{"formula": "antifluorite K2Se", "sg": "Fm-3m", "xc": "AM05", "formation energy [eV per atom]": -1.07, "observed": "formation enthalpy = -375 kJ/mol (cubic)"}
{"formula": "FeSi-type OsSi", "sg": "P213", "xc": "PBEsol", "formation energy [eV per atom]": -0.41, "observed": "formation enthalpy = -65.2 kJ/mol (298 K)"}
{"formula": "jalpaite (Ag₃CuS₂)", "xc": "LAK", "formation energy [eV per atom]": -0.23}
{"formula": "MnGeAs₂", "sg": "No. 122", "xc": "RPBE", "formation energy [eV per atom]": -0.02}
{"formula": "pyrite-type MnSe₂", "sg": "No. 205", "xc": "MS2", "formation energy [eV per atom]": -0.46, "observed": "formation enthalpy = -180.5 kJ/mol (single crystal, 298.15 K, recalculated from 630-760 K with estimated heat capacity, emf)"}
{"formula": "zincite (ZnO)", "xc": "r2SCANh", "formation energy [eV per atom]": -1.67, "observed": "formation enthalpy = -348 kJ/mol, or -1.8 eV/atom (hexagonal, 293 K)"}
{"formula": "Na₃Sn₂ClF₆", "sg": "No. 167", "xc": "r2SCAN+D4", "formation energy [eV per atom]": -2.60}
{"formula": "L21 Ni₂MnIn", "case": "r2SCAN-optimized structure", "xc": "RPA", "remark": "from α-Mn and fcc In", "formation energy [eV per atom]": -0.22, "observed": "formation enthalpy = -97.99 kJ/mol (298 K, direct reaction calorimetry)"}
{"formula": "B2 ZrRu", "sg": "No. 221", "xc": "BEEF-vdW, with its ensemble's spread", "formation energy [eV per atom]": -0.68, "observed": "formation enthalpy = -150 kJ/mol, or -0.79 eV/atom (calorimetry)"}
{"formula": "tetragonal SrC2", "sg": "I4/mmm", "xc": "PET-OMat (a learned potential that was trained on PBE), at its own relaxed structure and not DFT's", "formation energy [eV per atom]": 0.01, "observed": "formation enthalpy = -0.292 eV/atom (tetragonal, 298 K)"}
{"formula": "marcasite-type CrSb₂", "xc": "LDA", "formation energy [eV per atom]": 0.12}
{"formula": "V₅Ge₃", "sg": "No. 140", "xc": "vdW-DF2", "formation energy [eV per atom]": -0.12, "observed": "formation enthalpy = -331.8 kJ/mol (tetragonal, 298 K)"}